First-principles data

compound	symmetry	case	observed	functional	remark	result
Hf₃Mn₈Al	P3m1, No. 156	neutral Hf vacancy defect (next to 4 Hf and 12 Mn), 36-site supercell	-	GGA-PBEsol	doubtful	net spin moment of the cell 0.754 μB; largest spin moment on one atom 0.421 μB
Ga4Al4NP7	P1	Cd substituting for Ga (site 1 of 4), 1 in 8	-	HSE	-	theoretical widest gap near the Fermi level 0.570 eV; theoretical gap between filled and empty levels 0.000 eV
Rb₂LiCrI₆	-	(10-10) film, with a thickness of about 14 Å, orientation given in the ordered crystal's own axes	-	HSE	-	ionization potential 5.79 eV
(100) Ir₈Cu surface	I4/mmm, No. 139	8.1 Å thin film	-	HISS	-	work function 4.45 eV
Zr6InC	R-3	(11-20) surface, 8.5 Å film	-	GGA-PBEsol	-	density of states within about 0.2 eV of the Fermi level 1.131 states/eV per atom
chalcopyrite CuGaSe₂	-	-	volume 21.76 Å³/atom (293 K, diffraction)	PBE0	-	volume 22.1 Å³ per atom
MoP₂	Cmc2₁, No. 36	In dopant on a Mo site, substituted fraction x = 1/12	-	r²SCAN	-	density of states within about 0.4 eV of the Fermi level 0.228 states/eV per atom
TiMnFeCo	F-43m	(110) surface, 8.1 Å film	-	SevenNet-0 (machine-learned potential)	-	surface energy 1.49 J/m²